{"compound": "Cu₂HgGeSe₃Te", "space_group": "Cm, monoclinic", "method": "PET-MAD-S 1.6 (machine-learned potential)", "V/N [Å³/atom]": 24.6}
{"compound": "Sn₅SSe₅Te₄", "space_group": "P3m1, trigonal", "system": "+1% biaxial strain in the (0001) plane", "method": "r²SCAN+D3(BJ)", "V/N [Å³/atom]": 28.6}
{"compound": "Ag₃Zn₆Ga₂BO₁₂", "space_group": "I222, orthorhombic", "method": "SOGGA11", "V/N [Å³/atom]": 12.3}
{"compound": "C6H11F6N2P", "space_group": "P21/c", "system": "at 2 GPa", "method": "DFT-LDA", "V/N [Å³/atom]": 7.7, "experiment": "C6H11F6N2P (P21/c) at ambient pressure: volume 9.88 Å³/atom (173 K, diffraction)"}